{"formula": "CHfHgTa", "sg": "R3m", "xc": "GGA-PBEsol", "calculated band gap E_g [eV]": 0.0}
{"formula": "MgB2S4", "sg": "Imma", "xc": "r²SCAN", "calculated band gap E_g [eV]": 2.1}
{"formula": "Th4GeTeSe2", "sg": "P4/mmm", "xc": "r²SCAN+rVV10", "calculated band gap E_g [eV]": 0.0}
{"formula": "In2MgO6Sn", "sg": "R3", "xc": "HSEsol", "calculated band gap E_g [eV]": 3.6}
{"formula": "RbSbSr", "sg": "P4/nmm", "xc": "HSE06", "calculated band gap E_g [eV]": 1.8}
{"formula": "O9Pb3Sb4", "sg": "R3", "xc": "r²SCAN", "calculated band gap E_g [eV]": 2.7}
{"formula": "GaO (gallium(II) oxide)", "sg": "Imm2", "xc": "DD-r²SCANH with spin-orbit coupling", "calculated band gap E_g [eV]": 3.8}
{"formula": "AgBi2S3Se2SnTl", "sg": "R3m", "xc": "HSE06", "calculated band gap E_g [eV]": 0.3}
{"formula": "ordered Hg0.25Cd0.75Se", "sg": "P63mc", "xc": "HSE06", "calculated band gap E_g [eV]": 1.1}
{"formula": "Al2CaSi2", "sg": "P-3m1", "xc": "HSE06", "calculated band gap E_g [eV]": 0.0, "observed": "band gap = 0 eV (Al2CaSi2 type, a metal, no gap)"}
{"formula": "sphalerite (zinc monosulfide)", "xc": "DD-RSH-CAM with spin-orbit coupling", "calculated band gap E_g [eV]": 4.0, "observed": "band gap = 3.6 eV (β, 0 K)"}
{"formula": "PdSnTi", "sg": "P63mc", "xc": "r²SCAN", "calculated band gap E_g [eV]": 0.2}
{"formula": "Cl2F24In4P4Sn", "sg": "C2", "xc": "HSE06", "calculated band gap E_g [eV]": 5.0}
{"formula": "FIn2O8VZn3", "sg": "Cmc21", "xc": "HSE06", "calculated band gap E_g [eV]": 3.5}
{"formula": "Mo9TcTi2", "sg": "P-3m1", "xc": "r²SCAN", "calculated band gap E_g [eV]": 0.0}
{"formula": "GaMnN2", "sg": "Pna21", "xc": "r²SCAN", "calculated band gap E_g [eV]": 0.3}
{"formula": "As3GaSnZn", "sg": "P2221", "xc": "HSE06", "calculated band gap E_g [eV]": 0.9}
{"formula": "Bi2MoO6", "sg": "Aea2", "xc": "HSE06", "calculated band gap E_g [eV]": 3.5, "observed": "Bi2MoO6 (Pca21): band gap = 2.7 eV (approximate value)"}
{"formula": "olivine-type Ca2GeS4", "xc": "G0W0 with spin-orbit coupling", "calculated band gap E_g [eV]": 4.5}
{"formula": "F5KNi", "sg": "P212121", "xc": "r²SCAN", "calculated band gap E_g [eV]": 1.6}
{"formula": "Ga2La8O19Ti2", "sg": "Pm", "xc": "HSE06", "calculated band gap E_g [eV]": 4.0}
{"formula": "KNbSe2", "sg": "P21/m", "xc": "HSE06", "calculated band gap E_g [eV]": 0.0}
{"formula": "ZnGa2GeN4", "sg": "Pmn21", "xc": "DD-RSH-CAM with spin-orbit coupling", "calculated band gap E_g [eV]": 3.7, "observed": "ZnGa2GeN4 (alloy, P63mc): band gap = 3.02 eV"}
{"formula": "SmTaO4 (samarium orthotantalate)", "sg": "Cmc21", "xc": "HSE06", "remark": "4f levels left out", "calculated band gap E_g [eV]": 5.1, "observed": "SmTaO4 (monoclinic): optical gap = 3.68 eV (diffuse reflectance)"}